Calculated properties

| formula | space group | case | functional | remark | result | measured |
|---|---|---|---|---|---|---|
| NbO₄Ti (010) | Cmmm | t_film = 10.2 Å | DFT (PBEsol) | - | average DOS within approximately ±0.2 eV of the Fermi level 0.605 states/eV per atom | - |
| wurtzite AlP (11-20) | - | t_film = 5.8 Å | HSE06@PBE | - | E_vac − E_CBM 4.23 eV | - |
| AsGaInN | R3m | neutral Ga antisite on the As site, vs. pure elements, 28 atoms/cell | optB88-vdW | doubtful: it includes the strain energy of another functional's geometry | defect formation energy 1.48 eV | - |
| γ-SnF2 | P41212 | Sb substituting for Sn, 1 in 8 | DFT-LDA | doubtful: it includes the strain energy of another functional's geometry | substitution energy 2.34 eV | - |
| Al2PAs | R3m | (11-20) surface, 5.9 Å film | PBE+D3(BJ) | - | E_vac − E_CBM 5.13 eV | - |
| AgInNaY | P4mm | - | PET-OMat-S (machine-learned potential) | - | min. optical phonon freq. at Γ (imag. as negative) 72.39 cm^-1 | - |
| theta-Al₂O₃ (001) | - | t_film = 10.9 Å | DFT-LDA | - | E_vac − E_CBM 4.18 eV | Al2O3 (amorphous): electron affinity 3 eV |
| Al₂Mg | I4₁/amd | Si at the Al position, biaxial ε∥ = +1.5% on (001), doping level 1/16 | PET-OMAD-S (machine-learned potential) | - | substitution energy -0.03 eV | - |
| alpha-GeSe | Pnma | sheet, 2 layers | DFT-LDA | - | E_vac − E_VBM 4.78 eV | GeSe (orthorhombic layered, Pnma): ionisation energy 5.48 eV (XPS) |
| MgIn2S4 | I41/amd | As substituting for S, 1 in 16 | SCAN | - | computed max. energy gap near EF 1.287 eV; computed ε(lowest unoccupied) − ε(highest occupied) 0.000 eV | - |
| β-Sn | - | - | DFT (PBE) | - | average DOS within approximately ±0.2 eV of the Fermi level 0.502 states/eV per atom; Fermi velocity averaged over the Fermi surface 12.38 10⁵ m/s | - |
| C₂GeSi₄Sn | I-4 | - | DFT-LDA | - | GH 91.29 GPa; VRH Young's modulus 221.4 GPa; highest Γ-point phonon frequency of the simulation cell 694.0 cm^-1; Poisson's ratio (Hill) 0.213; aggregate compressional wave velocity VP 7.509 km s⁻¹; transverse acoustic velocity vT in polycrystalline form 4.536 km s⁻¹ | - |
| Si2CGe | R3m | (11-20) surface, 6.7 Å film | RPBE | - | WF 4.31 eV | - |
| C₂HfSi | R3m | - | DFT (PBEsol) | without LO-TO splitting | highest optical phonon frequency at Γ 781 cm^-1 | - |
| GeO₄Zr | I4₁/a | - | PBE0@PBE | - | computed electronic band gap 6.46 eV | - |
| W4S5Se3 | Pm | - | PBE+D3(BJ) | - | lattice constant a 5.540 Å; b-axis length 3.200 Å; c lattice constant 12.39 Å; interaxial angle β in the conventional cell 90.02 ° | - |